DFT results

Within RPBE, AuCu3-type Sn₃U(111) is found to have a DFT (RPBE) adsorption energy for H* of 0.46 eV, a RPBE Ead(CO) of -0.80 eV and a relative adsorption energy Ead(H) − Ead(CO) at the RPBE level of 1.26 eV.
F₆Pb₂Zn (Cmce, #64) (element: F, temperature: 800, vacancies: 2) was studied in PET-MAD corrected by r2SCAN, by classical dynamics, where its log₁₀ Dtr of F (or upper bound) at 800 K for a vacancy fraction of 2% on its sublattice (classical MD, DFT-corrected potential) equals -5.84 cm²/s and its log₁₀ F-ion conductivity (or upper bound) at 800 K with 2% F vacancies from MD with a DFT-corrected potential equals -0.70 S/cm.
the 4H polytype of SiC containing 10^20.4 Al dopant atoms/cm³ after growth at 2025 °C in a 10^−0.5 bar hydrogen ambient with anion share 1 was studied in VASP (PBEsol with hybrid band edges) (remark: hydrogen from H2 or its compound with the anion, whichever gives it the lower chemical potential; in holes, at the solubility limit), where its log₁₀(doping limit/cm⁻³) equals 17.73.
AlOs₄Si₃ (I4/mmm, #139) was studied in r2SCAN, where its crystal density equals 14.17 g/cm³, its decomposition energy ΔEd (compound minus competing phases) equals 9 meV atom⁻¹, its E_coh equals 6.67 eV atom⁻¹ and its total DOS at the Fermi energy equals 0.30 per eV per atom.
Within HSE06, Cs₂O₃Sn₂ (I4̄m2, #119) is found to have a computed bandgap energy of 2.2 eV.
Ba2TeF2 (P-3m1) was studied in r2SCAN+rVV10, where its crystal density equals 5.13 g/cm³ and its E_coh equals 5.02 eV atom⁻¹.
Bi₅Cs₄Te₁₀ (R3̄m, #166) was studied in r2SCAN, where its crystal density equals 6.17 g/cm³, its decomposition energy ΔEd (compound minus competing phases) equals 51 meV atom⁻¹, its E_coh equals 2.55 eV atom⁻¹ and its total DOS at the Fermi energy equals 0.30 per eV per atom.
aluminum phosphate (Cmcm, #63) (compare: structure) was studied in PBEsol, where its GGA-PBEsol atomic volume equals 9.72 A^3/atom and its PBEsol formation energy equals -2.644 eV atom⁻¹. In the lab, AlPO4 (P3121) shows a volume of 12.89 Å³/atom (diffraction). In the lab, AlPO4 (phase not stated) shows a formation enthalpy of -1733.8 kJ/mol (single crystal, 298 K).